Simulation summary

With PBEsol, we obtain for NaCdF3 [R3c] (on the lattice of NaHgF3) a shear modulus (Hill average) of 21.11 GPa, a Young's modulus (Hill average) of 54.84 GPa, an elastic constant C11 of 76.90 GPa, an elastic constant C12 of 35.10 GPa and an elastic constant C13 of 32.22 GPa.
With SevenNet-l3i5 (machine-learned potential), we obtain for In₈Zn [#139] a formation energy of 0.03 eV/atom.
Calculations on Cu2GeSSe2 [Cmc21] with rVV10 yield an onset of strong absorption (10 per μm) of 0.940 eV, a reflectance at 589 nm of 34.83 %, a refractive index at 589 nm of 3.150, an extinction coefficient at 589 nm of 1.452, a refractive index at 193 nm of 2.281 and an extinction coefficient at 193 nm of 1.832.
With GAM, we obtain for HfLi₂K₂S₄ [#12] (+1.12% [010]/[001] shear strain) (remark: doubtful) a hole mass (harmonic mean over directions) of 0.838 m_e.
Calculations on Fe₄BaO₇ [#176] with TM (remark: not the ground state) yield a computed band gap of 0.00 eV.
Calculations on HfAg₂Rb₂Se₄ [#21] (cell parameters taken from Rb₂Ag₂HfS₄) with r²SCAN yield an elastic Debye temperature of 183.1 K.
With PBEsol+SOC, we obtain for MoAg₂MgSe₄ [#82] (remark: not the ground state) a largest spin moment on one atom of 1.450 μB and a largest orbital moment on one atom, in size of 0.050 μB.
With HSE06+D3, we obtain for C₃H₅AuIN [#11] a volume of 15.5 Å³/atom.
Calculations on epsilon-Ti2N [P42/mnm] (-3% uniaxial strain along [001]) with PBEsol yield a density of states within about 0.2 eV of the Fermi level of 0.470 states/eV per atom, an energy relative to the unstrained cell of 14.98 meV/atom and a uniaxial stress, positive in tension of -13.56 GPa.
Calculations on bismuth dioxide [#15] (+3% biaxial (001) strain at constant perpendicular cell length) with PBEsol yield a computed smallest direct gap of 1.003 eV. In the lab, unstrained BiO2 (C2/c) shows an optical gap of 2.0 eV (at an unstated temperature).
With r2SCAN+D3(BJ), we obtain for C₆H₁₈BGaO [#14] (at 1 GPa) a hole mass (harmonic mean over directions) of 3.674 m_e.
Calculations on ordered CdBe₂Se₁.₅Te₁.₅ [#156] with GW (G₀W₀@HSE06) yield a computed band gap of 1.71 eV.
With MACE-MPA-0 (machine-learned potential), we obtain for BaFe2As4O14 [C2/c] (remark: not the ground state) a volume of 14.7 Å³/atom.
With PBEsol, we obtain for AlGaInAs₃ [#156] (remark: without LO-TO splitting) a highest zone-center phonon frequency of 354 cm-1.
With TASK, we obtain for Zn5SeTe4 [Cm] a computed band gap of 2.46 eV.
Calculations on Zn₃Sc₂Si [#69] with r2SCAN+SOC (remark: doubtful: it includes the strain energy of another functional's geometry) yield a formation energy of -0.52 eV/atom.